First-principles data

compound; symmetry; system; method; theoretical min. direct gap [eV]; experimental value
hexagonal LaCl3; -; -; PBE0; 6.485; band gap = 7.0 eV
Ca3SrF8; Pm-3m; +1% uniaxial strain along [111]; LDA (VWN); 6.797; -
NbScO4; P-4m2; at 12 GPa; mBJ; 3.218; NbScO4 (P2/c): optical gap = 4.8 eV (from a fit with excitons, not a Tauc plot, at room temperature, by diffuse reflectance, on a powder)
Al2SbAs; R3m; -0.8% biaxial strain in the (0001) plane; HSE06@PBE; 1.005; -